We ran PBE+D3 on HfAu₃ [Pmmn] and found that its lattice constant a is 4.803 Å, its unit-cell parameter b is 6.015 Å and its c-axis length is 4.914 Å.

When CsCl-type TmCd is calculated with BLYP, the lattice constant a is 3.748 Å. In experiments on it, a = 3.663 Å (CsCl type, 298 K).

When Zn3In2S6 [P3m1] is calculated with r2SCAN0, the lattice constant a is 3.876 Å and the c-axis length is 18.124 Å. Experimentally, it has a = 3.87, c = 18.9 Å (diffraction).

When Cd2SnO4 [Pbam] is calculated with DFT (PBE), the lattice constant a is 5.644 Å, the unit-cell parameter b is 10.107 Å and the c-axis length is 3.240 Å. As measured, it has a = 5.546, b = 9.888, c = 3.193 Å (diffraction, on the paper's own axes).

We ran r2SCAN+D3 on lutetium nickel borocarbide [I4/mmm] and found that its compressional wave velocity vp is 6.07 km s⁻¹, its S-wave velocity VS is 3.12 km s⁻¹ and its T_Debye is 472 K. Experimentally, it has a Debye temperature of 409 K (single crystal, 77 K, from elastic constants, from ultrasonic single-crystal elastic constants).

When CuHg(SeO₃)₂ [P2₁/c] is calculated with HSEsol, the computed minimum direct band gap is 3.78 eV.

We ran MS2 on rutile manganese(II) fluoride and found that its compressional wave velocity vp is 5.76 km s⁻¹, its S-wave velocity VS is 2.64 km s⁻¹ and its T_Debye is 364 K. In experiments on it, the longitudinal speed of sound is 5.742 km/s (rutile, 293 K, Hill average of single-crystal constants, pulse ultrasonic), the transverse speed of sound is 2.841 km/s (rutile, 300 K, Hill average of single-crystal constants, pulse ultrasonic) and the Debye temperature is 402.7 K (rutile, 300 K, from elastic constants, Hill average of single-crystal constants, pulse ultrasonic).

When Ca2InNbO6 [P21/c] is calculated with PBE+D3, the formation enthalpy is -2.7 eV/atom.

We ran B3LYP on stibnite (antimony trisulfide) (remark: without LO-TO splitting) and found that its highest phonon wavenumber at q = 0 (without LO–TO splitting) is 353 cm-1.

We ran BLYP on spinel Sn3N4 [Fd-3m] and found that its isotropic shear modulus is 88.8 GPa, its Young's modulus of a randomly oriented polycrystal is 219 GPa, its orientation-averaged Poisson's ratio is 0.233, its elastic modulus C11 is 215 GPa, its elastic modulus C12 is 97.8 GPa and its elastic modulus C13 is 97.8 GPa. As measured, Sn3N4 (Fd-3m) has a shear modulus of 64 GPa (γ, spinel, nanoindentation).

When cesium antimony bromide [P3̄m1] is calculated with BLYP, the computed band gap is 2.2 eV. In experiments on Cs3Sb2Br9 (P-3m1), the optical gap is 2.5 eV (layered vacancy-ordered perovskite, powder, UV-vis reflectance).

When orthorhombic perovskite lanthanum gallate (at the r2SCAN+D4 geometry) is calculated with r2SCAN meta-GGA (remark: of the electrons alone, at long wavelengths), the index of refraction is 2.15 and the refractive index anisotropy (Δn) is 0.0364.

When Magnéli phase tetravanadium heptoxide (at the r2SCAN+U geometry) is calculated with HISS, the computed band gap is 2.7 eV. In the lab, V4O7 (P-1) shows a band gap of 0.15 eV.

When cobalt monophosphide [Pnma] is calculated with DFT (PBEsol), the net magnetic moment μ is 0.0 μB/atom.

When Ni2ZrAl [Fm-3m] is calculated with DFT (PBE), the formation enthalpy is -0.6 eV/atom.

When chalcopyrite cadmium tin phosphide is calculated with LAK, the formation enthalpy is -0.2 eV/atom. In experiments on it, the formation enthalpy is -89.8 kJ/mol.

When Cr₂₃C₆ [Fm3̄m] is calculated with BLYP, the volume per atom is 10 Å3/atom. When Cr23C6 (Fm-3m) is measured, the volume is 10.41 Å³/atom (diffraction).

We ran DFT (PBEsol) on dicalcium nitride [R3̄m] and found that its elastic modulus C33 is 56.6 GPa, its elastic modulus C44 is 3.5 GPa and its elastic modulus C66 is 38.1 GPa.

When rubidium iron molybdate [P3̄m1] is calculated with rVV10, the lattice constant a is 5.751 Å and the c-axis length is 7.359 Å. Measurements on it find a = 5.69, c = 7.48 Å.

When Ba₂HgS₅ [Pnma] (geometry optimized at the r²SCAN+rVV10 level) is calculated with HSE06 with spin-orbit coupling, the computed minimum direct band gap is 2.66 eV.

We ran RPA on rutile-type nickel fluoride (at the r2SCAN+U geometry) and found that its compression modulus is 119 GPa. When NiF2 (P42/mnm) is measured, the bulk modulus is 120.7 GPa (adiabatic).

When Heusler Rh2MnGe [Fm-3m] is calculated with PET-OMat (a learned potential that was trained on PBE), at its own relaxed structure and not DFT's, the volume per atom is 14 Å3/atom.

We ran HSE06 hybrid DFT on potassium triborate [P2₁/c] and found that its computed band gap is 6.9 eV.

When monoclinic chromium(II) sulfide is calculated with OFR2 (remark: in its own antiferromagnetic order), the net magnetic moment μ is 0.0 μB/atom.

When GdPd₃ [Pm3̄m] is calculated with vdW-DF2, the volume per atom is 20 Å3/atom. Experimentally, it has a volume of 16.98 Å³/atom (diffraction).

We ran vdW-DF-cx on YbFe₂O₄ [R3̄m] and found that its volume per atom is 12 Å3/atom. As measured, YbFe2O4 (R-3m) has a volume of 12.33 Å³/atom (diffraction).

We ran r2SCAN+D4 on CsCl-type cobalt aluminide and found that its compression modulus is 183 GPa. When it is measured, the bulk modulus is 162 GPa.

When delafossite copper indium oxide [R3̄m] is calculated with r2SCAN+D4, the volume per atom is 14 Å3/atom. Measurements on it find a volume of 13.60 Å³/atom (diffraction).

When rocksalt barium oxide [Fm3̄m] is calculated with HSE06+D3, the static dielectric constant ε0 is 47. Experiment gives BaO (Fm-3m) a static permittivity of 34 (at 248 and 333 K, 600 MHz).

When magnesium oxide [Fm3̄m] is calculated with r2SCAN0 (remark: of the electrons alone, at long wavelengths), the index of refraction is 1.68 and the refractive index anisotropy (Δn) is 0.000. As measured, it has a refractive index of 1.736 (fcc, at 589 nm).

We ran HSE06 hybrid DFT on calcium dialuminate [C2/c] and found that its computed minimum direct band gap is 5.82 eV.

We ran HSE06 hybrid DFT on lanthanum oxytelluride [I4/mmm] and found that its volume per atom is 22 Å3/atom. In experiments on it, the volume is 22.13 Å³/atom (diffraction).